Computed values

Task: estimate the DFT (PBE) result for GdZn2 in Imma.
Answer: mean atomic volume 21 Å^3/atom

Q: What does r2SCAN+rVV10 give for CuIn3As2Se2 in Pm, monoclinic?
A: The mean atomic volume is 26 Å^3/atom.

Measurements on KFeF4 (Pmn21) find a volume of 15.11 Å³/atom (diffraction).
Task: estimate the r2SCAN+rVV10 result for KFeF4 in Cmcm.
Answer: mean atomic volume 15 Å^3/atom

Q: What does r2SCAN+rVV10 give for RbAsF6 in R-3, rhombohedral?
A: The mean atomic volume is 14 Å^3/atom.

Q: What does DFT (PBE) give for CdCr2O5 in C2/c, monoclinic?
A: The maximum local magnetic moment is 2.04 Bohr magnetons, the magnetization is 0.48 T, the magnitude of the spin polarization at the Fermi level is 100 % and the E(lowest non-FM order) − E(FM) is 34.8 meV per magnetic atom.

Q: What does DFT (r2SCAN) give for HfTaCo4 in P4/mmm, tetragonal (ISPIN = 1)?
A: The mean atomic volume is 13 Å^3/atom.

Q: What does r2SCAN+rVV10 give for BaPbAu2Se4 in I222, orthorhombic?
A: The heat of formation is -0.7 eV per atom.

Q: What does an optimally tuned hybrid with spin-orbit coupling give for ordered Sr0.2Ca0.8O in R-3m, rhombohedral?
A: The calculated band-gap energy is 6.1 eV.

Q: What does r2SCAN+U give for Mn3MoO6 in R3?
A: The heat of formation is -2.0 eV per atom.

Task: estimate the DFT (r2SCAN) result for ThCu2P2 in Pnma, orthorhombic.
Answer: magnetic moment 0.0 Bohr magnetons per atom

When K2S2O7 (monoclinic, C2/c) is measured, the density is 2.512 g/cm³.
Q: What does DFT (PBE) give for K2S2O7 in C2?
A: The mass per unit volume is 2.16 g/cm^3, the energy relative to competing phases is 30 meV atom⁻¹ and the E_coh per atom is 4.33 eV per atom.

Q: What does DFT (r2SCAN) give for NaMn2CuAs2 in P4/nmm, tetragonal?
A: The maximum local magnetic moment is 3.94 Bohr magnetons, the magnetization is 0.00 T and the E(lowest non-FM order) − E(FM) is -399 meV per magnetic atom.